DFT-r2SCAN run on orthorhombic Os2ReSc3Ge2B (Amm2, #38) finished: enthalpy of formation = -0.65 eV per atom
DFT-HSE06 run on tetragonal ordered MgGe0.5Si0.5As2 (I-4, #82) finished: calculated E_g^dir = 1.87 eV
DFT-r2SCAN run on MoCu3Ga3 (R-3m) finished: RMS Fermi velocity v_F,rms = 2.76 10⁵ m/s, ω_p,a = 2.05 eV, plasma frequency along the b axis = 2.05 eV, plasma frequency ω_p along c = 2.88 eV
DFT-r2SCAN run on rhombohedral Sn16RbSi3Sb3 (R3m, #160) finished: ρ_calc = 5.04 g/cm³, decomposition energy ΔE_d (compound minus competing phases) = 172 meV/atom, E_coh per atom = 3.14 eV per atom
DFT-HSE06 run on monoclinic ordered Sc0.125Al0.875N (Cm, #8) finished: net magnetization = 0.00 Bohr magnetons per atom
DFT-r2SCAN run on Mg2Mn(CN2)3 (P-3m1) finished: ρ_calc = 2.80 g/cm³, decomposition energy ΔE_d (compound minus competing phases) = 5 meV/atom, E_coh per atom = 5.45 eV per atom
r2SCAN+D4 run on orthorhombic zirconium pentatelluride (Cmcm, #63) finished: calculated VBM–CBM gap = 0.00 eV [lab value: band gap 0.01 eV (orthorhombic Cmcm, single crystal, 2 K, magneto-optical transmission)]
DFT-r2SCAN run on triclinic Rb3As4OBr4Cl2F7(111) surface (P1, #1) finished: E_surf = 0.07 J m-2
DFT-r2SCAN run on hexagonal BeTi2B3 (P6/mmm, #191) finished: enthalpy of formation = -0.86 eV per atom
r2SCAN+rVV10 run on orthorhombic InSbO3 (Pnma, #62) finished: ρ_calc = 7.10 g/cm³, decomposition energy ΔE_d (compound minus competing phases) = 107 meV/atom, E_coh per atom = 4.37 eV per atom
r2SCAN+rVV10 run on monoclinic KAsS2 (C2/c, #15), temperature: 300 finished: κ_L along c at 300 K (r2SCAN-BTE) = 0.41 W/m-K
DFT-r2SCAN run on LiMgAg6 (Fm-3m) finished: enthalpy of formation = -0.12 eV per atom
r2SCAN+rVV10 run on orthorhombic NiMoLi6As4 (I222, #23) finished: ρ_calc = 4.05 g/cm³, E_coh per atom = 3.35 eV per atom
HSEsol, of the electrons alone, at long wavelengths run on orthorhombic AlGaOs (Fdd2, #43) finished: optical birefringence = 0.395, refractive index n = 4.180
r2SCAN+rVV10 run on Ba5Sn6O15 (P-3m1) finished: elastic shear modulus = 32 GPa, Young's modulus (Y) = 85 GPa
DFT-r2SCAN run on hexagonal platinum monosulfide (P6_222, #180) finished: enthalpy of formation = -0.24 eV per atom [lab value: PtS (P42/mmc): formation enthalpy -20.18 kcal/mol (298 K)]
DFT-r2SCAN run on monoclinic ordered Cd0.5Zn0.5Sb1.5As0.5(210) surface (P2_1/c, #14) finished: E_surf = 0.38 J m-2
phonons at Γ and the response to a field (r2SCAN) run on rhombohedral SnIn3Ni4Zr4Li3 (R3m, #160), temperature: 300, bands: hse06, carriers: electrons, doping: 19 finished: low-frequency dielectric constant used as input to AMSET = 31.3, effective polar optical phonon energy = 28 meV
DFT-r2SCAN run on cubic ordered Ba0.375Sr0.125Ca0.5 (Im-3m, #229) finished: resistivity–MFP product = 60.8 10⁻¹⁶ Ω m², minimum ρλ over the transport axes = 60.8 10⁻¹⁶ Ω m², resistivity × electron MFP, worst axis = 60.8 10⁻¹⁶ Ω m², RMS Fermi velocity v_F,rms = 3.36 10⁵ m/s
DFT-r2SCAN run on tetragonal Ga6Au4K (I4/mmm, #139) finished: average volume per atom = 20.4 Å3/atom
DFT-r2SCAN run on monoclinic Zr6Hf4CsAs8Te4 (P2/m, #10) finished: plasma frequency along the b axis = 3.70 eV
r2SCAN+rVV10 run on monoclinic Bi2Mg2Li (C2/m, #12) finished: average volume per atom = 27.0 Å3/atom
r2SCAN+rVV10 run on rhombohedral HfCaN2 (R-3m, #166) finished: elastic shear modulus = 144 GPa, Young's modulus (Y) = 344 GPa
DFT-r2SCAN run on cubic Sn3Li8Na4P (Pm-3m, #221) finished: ρ_calc = 2.90 g/cm³, decomposition energy ΔE_d (compound minus competing phases) = 58 meV/atom, E_coh per atom = 2.28 eV per atom, electronic density of states at the Fermi level N(E_F) = 0.33 per eV per atom
Boltzmann equation in r2SCAN+U run on tetragonal V2HfHgO8 (I-4, #82), temperature: 300 finished: average κ_lat (r2SCAN+U, 300 K) = 2.99 W/m-K, lattice thermal conductivity along the least conductive direction at 300 K (BTE, r2SCAN+U) = 2.38 W/m-K, κ_L,max/κ_L,min at 300 K from the r²SCAN+U phonon BTE = 1.39, mean relative phonon linewidth at 300 K (r2SCAN+U) = 3.0 %, κ_C/(κ_P + κ_C) at T = 300 K (r2SCAN+U phonon BTE) = 17.60 %
DFT-r2SCAN run on cubic ReTeSe (F-43m, #216) finished: average volume per atom = 22.7 Å3/atom
MPB, on r2SCAN with the gap of HSE06 run on ZrTaONS2 (P21) finished: minimum pitch between two waveguides at 532 nm = 431 nm
DFT-r2SCAN run on trigonal AlBe3AgO5 (P-3m1, #164) finished: net magnetization = 0.00 Bohr magnetons per atom
AMSET without the carriers' screening of phonons (r2SCAN's bands fitted to HSE06's, with spin-orbit coupling) run on rhombohedral Sb2TeS2 (R3m, #160), temperature: 900, bands: hse06, carriers: holes, doping: 19 finished: Fröhlich scattering fraction for holes in the impurity-free crystal at 900 K = 84 %, hole POP scattering rate at 900 K (undoped crystal) = 215.3 per ps, AMSET thermopower at 900 K for 10¹⁹ cm⁻³ hole doping = 476 μV K⁻¹
DFT-HSE06 run on rhombohedral AlSiSe (R-3m, #166) finished: calculated E_g^dir = 2.35 eV, bandgap calculated with spin–orbit coupling (SOC) = 1.75 eV
DFT-HSE06 run on cubic platinum diselenide (Fd-3m, #227) finished: average volume per atom = 23.8 Å3/atom [lab value: PtSe2 (P-3m1): volume 20.18 Å³/atom (diffraction)]
r2SCAN with independent particles and HSE06's gap run on tetragonal AlCuAs4 (P4_1, #76), gap: HSE06, wavelength: 589, thickness: 500 finished: difference in optical absorption threshold between polarizations = 0.24 eV, absorption coefficient at 589 nm = 14.52 per μm, photovoltaic efficiency limit for an absorber thickness of 500 nm = 22.8 %, electronic contribution to the relative permittivity at the independent-particle level = 11.62